DFT (LDA) predicts that NbSn3Se8 (space group P3m1) (remark: doubtful: it includes the strain energy of another functional's geometry) has a ΔH_f of -0.42 eV/atom.
DFT-PBEsol gives SrRhAg₂F₈ (space group I-4m2) (at 6 GPa) a calculated band gap E_g of 0.00 eV.
TASK predicts that ZrMo₂S₈ (space group P-3m1) has a calculated smallest valence-to-conduction band gap at the same k-point of 1.018 eV.
PBEsol+DMFT predicts that ordered LuTa₀.₅Nb₀.₅O₄ (space group P2) (on the lattice of Gd2TaNbO8) has a calculated band gap E_g of 4.71 eV.
DD-r2SCANH gives Sr₄AsBr₅ (space group C2/m) a calculated smallest valence-to-conduction band gap at the same k-point of 3.670 eV.
DFT-PBEsol predicts that NaAlSiSe4 (space group I-4) (remark: without LO-TO splitting) has a highest phonon wavenumber at q = 0 (without LO–TO splitting) of 415 1/cm.
DFT-PBEsol gives Nb6WFe (space group Amm2) (remark: without LO-TO splitting) a highest phonon wavenumber at q = 0 (without LO–TO splitting) of 259 1/cm.
rev-vdW-DF2 predicts that GeSeTe (space group P3m1) has a ΔH_f of -0.02 eV/atom.
TASK gives CsCdInP₂ (space group C2/m) a calculated band gap E_g of 1.58 eV.
DFT-PBEsol predicts that SrCuO2 (space group Cmcm) (+1.12% shear strain between [001] and [100]) has an electronic DOS in a window of about ±0.2 eV centered on the Fermi energy of 0.170 states/eV per atom, a strain energy per atom of 0.195 meV/atom and a shear stress τ of 0.388 GPa.
DFT-HSE06 predicts that MnPtNi₂ (space group P4/mmm) (remark: doubtful) has a net magnetic moment μ of 1.44 Bohr magnetons per atom.
optB86b-vdW gives IrRu₄Ag (space group P3m1) a V/N of 14.3 Å^3/atom.
DFT-r2SCAN gives Ba₃In₂O₆ (space group I4/mmm) (+1.5% uniaxial strain along [100], other dimensions held) a mean NN distance of 2.261 Å, a minimum first-shell distance around Ba of 2.564 Å and a maximum distance from Ba to its first-shell neighbors of 2.800 Å.
DFT-r2SCAN predicts that Sc₄CSeS₂ (space group P-1) (+2.4% biaxial strain in the (001) plane) has a maximum distance from C to its first-shell neighbors of 2.435 Å and an out-of-plane strain normal to (001) of -1.539 %.
PET-OMat-S (machine-learned potential) gives Ta₂Mo₉ (space group C2/m) a ΔH_f of -0.10 eV/atom.
DFT-r2SCAN gives Lu₆Al₂O (space group Fm-3m) (on the lattice of Lu6In2O) an electronic DOS in a window of about ±0.2 eV centered on the Fermi energy of 0.810 states/eV per atom.
MACE-MPA-0 (machine-learned potential) gives Ca₂AsN₃ (space group Cmc2₁) a lowest q = 0 optical phonon frequency ν_opt (minus sign if imaginary) of 138.2 1/cm.
MACE-MPA-0 (machine-learned potential) predicts that ScInSeTe₂ (space group R-3m) (R-3m order with 33% unlike pairs) (remark: doubtful: it includes the strain energy of another functional's geometry) has a ΔH_f of -0.82 eV/atom.
DFT-r2SCAN predicts that Cu₅Co₇ (space group P3m1) (on the lattice of Rh5Co7) has a calculated band gap E_g of 0.00 eV.
PET-OMat-S (machine-learned potential) predicts that Sr₃As₂ (space group Immm) has a ΔH_f of -1.02 eV/atom. As measured, Sr3As2 (phase not stated) has a formation enthalpy of -147.3 kcal/mol (298 K).
DFT-PBEsol gives BaAg₂TlSe₄ (space group I-42m) an electronic DOS in a window of about ±0.2 eV centered on the Fermi energy of 0.249 states/eV per atom, a G_Hill of 18.14 GPa, an aggregate Young's modulus Y (VRH) of 48.07 GPa, an elastic stiffness coefficient c11 of 95.92 GPa, an elastic stiffness coefficient c12 of 62.49 GPa and an elastic stiffness coefficient c13 of 24.79 GPa.
DFT-PBEsol predicts that Mg₄MnSTe₄ (space group I-4) has a hole effective mass (harmonic mean over directions) of 0.934 m₀ and a maximum atom-resolved spin moment of 4.178 μ_B.
DFT-HSE06 gives K₂NaHfOF₅ (space group I4mm) a calculated band gap E_g of 6.45 eV.
rVV10 predicts that CsCoS2 (space group R3m) has a CBM effective mass of 0.59 m₀.
r2SCAN+rVV10 gives Hf₃Fe₄Ga (space group R-3m) a V/N of 14.1 Å^3/atom.
DFT-PBEsol predicts that Cu₂ZnGeSe₄ (space group Pmn2₁) (-0.8% biaxial strain in the (100) plane) has a V/N of 21.3 Å^3/atom. In the lab, unstrained Cu2ZnGeSe4 (I-42m) shows a volume of 21.73 Å³/atom (diffraction).
DFT-HSE06 predicts that Ti₈Fe₆IrPt (space group I4/mmm) (-3% biaxial strain in the (110) plane) has a calculated band gap E_g of 0.00 eV.
r2SCAN+D3(BJ)+SOC gives Mg₂In₄AlZnSn₄ (space group I222) (-0.5% biaxial strain in the (010) plane) (remark: doubtful) an electronic DOS in a window of about ±0.4 eV centered on the Fermi energy of 0.338 states/eV per atom.
DFT-r2SCAN predicts that CoPtBr₆ (space group C2/m) (spins alternating (110) planes) has a net magnetic moment μ of 0.00 Bohr magnetons per atom.
DFT-HSE06 gives CuGa4MnSe8 (space group R3m) (+1.5% biaxial strain in the (0001) plane) an electronic DOS in a window of about ±0.4 eV centered on the Fermi energy of 0.138 states/eV per atom, a spin polarisation in the vicinity of the Fermi level of 93.47 %, a maximum atom-resolved spin moment of 4.314 μ_B, a strain energy per atom of 4.008 meV/atom and an average in-plane stress (σ_xx + σ_yy)/2 (tensile > 0) of 1.976 GPa.
DFT-PBEsol predicts that y-Y₂Si₂O₇ (-2% biaxial strain in the (001) plane) (remark: doubtful) has a hole effective mass (harmonic mean over directions) of 4.226 m₀.
DFT-HSE06 gives beta-Zn₂V₂O₇ (space group C2/m) (+1.8% shear strain between [010] and [100]) a calculated band gap E_g of 3.90 eV.